Calculations on potassium dimolybdate [P-1] with r2SCAN meta-GGA yield a shear modulus of 15.7 GPa, a Young's modulus of 40.5 GPa, a Poisson ratio of 0.29, a density of 3.61 g/cm³, a hydrostatic bulk modulus of 30.7 GPa and a universal anisotropy index of 1.9.
With r2SCAN meta-GGA, we obtain for MgMn2Se4 [Fd-3m] a shear modulus of 10.3 GPa, a Young's modulus of 29.2 GPa, a Poisson ratio of 0.42, a density of 4.69 g/cm³, a hydrostatic bulk modulus of 61.3 GPa and a universal anisotropy index of 29.
With r2SCAN meta-GGA, we obtain for Mg7Au2Ga [P3m1] a shear modulus of 23.6 GPa, a Young's modulus of 62.2 GPa, a Poisson ratio of 0.32, a density of 5.07 g/cm³, a hydrostatic bulk modulus of 56.6 GPa and a universal anisotropy index of 0.66.
Calculations on ScNiPdZn [F-43m] with r2SCAN meta-GGA yield a shear modulus of 20.0 GPa, a Young's modulus of 57.3 GPa, a Poisson ratio of 0.43, a density of 7.81 g/cm³, a hydrostatic bulk modulus of 136 GPa and a universal anisotropy index of 30.
Calculations on RbSiH3 [P21/m] with r2SCAN meta-GGA yield a shear modulus of 7.4 GPa, a Young's modulus of 18.4 GPa, a Poisson ratio of 0.24, a density of 2.11 g/cm³, a hydrostatic bulk modulus of 11.8 GPa and a universal anisotropy index of 0.92.
With r²SCAN+rVV10, we obtain for Zn2GeTe4 [I-42m] a shear modulus of 20.0 GPa, a Young's modulus of 50.3 GPa, a Poisson ratio of 0.26, a density of 5.60 g/cm³, a hydrostatic bulk modulus of 34.3 GPa and a universal anisotropy index of 1.1.
Calculations on Ca2RhPt3Al4 [P-4m2] with r2SCAN meta-GGA yield a shear modulus of 37.4 GPa, a Young's modulus of 101 GPa, a Poisson ratio of 0.36, a density of 7.90 g/cm³, a hydrostatic bulk modulus of 117 GPa and a universal anisotropy index of 0.21.
With r2SCAN meta-GGA, we obtain for Hf2Mn3Al [R-3m] a shear modulus of 88.6 GPa, a Young's modulus of 204 GPa, a Poisson ratio of 0.15, a density of 9.32 g/cm³, a hydrostatic bulk modulus of 96.6 GPa and a universal anisotropy index of 0.05.
Calculations on BaMgAg2 [Pmmn] with r2SCAN meta-GGA yield a shear modulus of 13.1 GPa, a Young's modulus of 34.7 GPa, a Poisson ratio of 0.32, a density of 5.44 g/cm³, a hydrostatic bulk modulus of 32.1 GPa and a universal anisotropy index of 0.29.
With r2SCAN meta-GGA, we obtain for Y2Ag3Ga [Pmm2] a shear modulus of 27.8 GPa, a Young's modulus of 74.5 GPa, a Poisson ratio of 0.34, a density of 7.34 g/cm³, a hydrostatic bulk modulus of 72.3 GPa and a universal anisotropy index of 0.67.
With r2SCAN meta-GGA, we obtain for Na2PtC2 [P-3m1] a shear modulus of 25.7 GPa, a Young's modulus of 66.8 GPa, a Poisson ratio of 0.30, a density of 4.87 g/cm³, a hydrostatic bulk modulus of 35.7 GPa and a universal anisotropy index of 18.
Calculations on SrYCu2O5 [P4/mmm] with r2SCAN meta-GGA yield a shear modulus of 65.4 GPa, a Young's modulus of 171 GPa, a Poisson ratio of 0.31, a density of 5.95 g/cm³, a hydrostatic bulk modulus of 141 GPa and a universal anisotropy index of 1.2.
With r2SCAN meta-GGA, we obtain for Mn3N [Amm2] a shear modulus of 87.7 GPa, a Young's modulus of 204 GPa, a Poisson ratio of 0.16, a density of 6.18 g/cm³, a hydrostatic bulk modulus of 102 GPa and a universal anisotropy index of 0.25.
Calculations on CuNiO2 [C2/m] with r²SCAN+U yield a shear modulus of 69.9 GPa, a Young's modulus of 185 GPa, a Poisson ratio of 0.33, a density of 6.65 g/cm³, a hydrostatic bulk modulus of 161 GPa and a universal anisotropy index of 1.9.
With r2SCAN meta-GGA, we obtain for BiCuO(AsO4) [P-1] a shear modulus of 27.6 GPa, a Young's modulus of 69.2 GPa, a Poisson ratio of 0.25, a density of 6.45 g/cm³, a hydrostatic bulk modulus of 40.5 GPa and a universal anisotropy index of 5.4.
Calculations on IrCu8 [I4/mmm] with r2SCAN meta-GGA yield a shear modulus of 57.5 GPa, a Young's modulus of 156 GPa, a Poisson ratio of 0.36, a density of 10.9 g/cm³, a hydrostatic bulk modulus of 181 GPa and a universal anisotropy index of 2.4.
With r²SCAN+U, we obtain for Fe3Al5O12 [C2/m] a shear modulus of 81.5 GPa, a Young's modulus of 215 GPa, a Poisson ratio of 0.32, a density of 4.15 g/cm³, a hydrostatic bulk modulus of 195 GPa and a universal anisotropy index of 1.0.
With r2SCAN meta-GGA, we obtain for Mg3RhIn3 [P63/mmc] a shear modulus of 24.7 GPa, a Young's modulus of 64.1 GPa, a Poisson ratio of 0.30, a density of 5.95 g/cm³, a hydrostatic bulk modulus of 51.4 GPa and a universal anisotropy index of 0.21.
With r2SCAN meta-GGA, we obtain for ruthenium monoboride [I41md] a shear modulus of 148 GPa, a Young's modulus of 383 GPa, a Poisson ratio of 0.30, a density of 9.18 g/cm³, a hydrostatic bulk modulus of 318 GPa and a universal anisotropy index of 0.34. In experiments on RuB (P-6m2), the bulk modulus is 261 GPa (powder).
With r2SCAN meta-GGA, we obtain for Ni5Al6 [Immm] a shear modulus of 83.3 GPa, a Young's modulus of 213 GPa, a Poisson ratio of 0.28, a density of 5.50 g/cm³, a hydrostatic bulk modulus of 158 GPa and a universal anisotropy index of 0.70.
With r2SCAN meta-GGA, we obtain for HfZrW4 [F-43m] a shear modulus of 97.1 GPa, a Young's modulus of 255 GPa, a Poisson ratio of 0.31, a density of 15.2 g/cm³, a hydrostatic bulk modulus of 227 GPa and a universal anisotropy index of 0.07.
Calculations on BTe [R-3m] with r²SCAN+rVV10 yield a shear modulus of 33.6 GPa, a Young's modulus of 79.3 GPa, a Poisson ratio of 0.18, a density of 5.54 g/cm³, a hydrostatic bulk modulus of 27.0 GPa and a universal anisotropy index of 6.2.
Calculations on Sn3SbAs4 [Cmmm] with r2SCAN meta-GGA yield a shear modulus of 39.4 GPa, a Young's modulus of 99.9 GPa, a Poisson ratio of 0.27, a density of 6.73 g/cm³, a hydrostatic bulk modulus of 71.5 GPa and a universal anisotropy index of 0.89.
Calculations on Pt3Sn2Bi [Cmcm] with r2SCAN meta-GGA yield a shear modulus of 40.7 GPa, a Young's modulus of 111 GPa, a Poisson ratio of 0.36, a density of 13.5 g/cm³, a hydrostatic bulk modulus of 132 GPa and a universal anisotropy index of 0.87.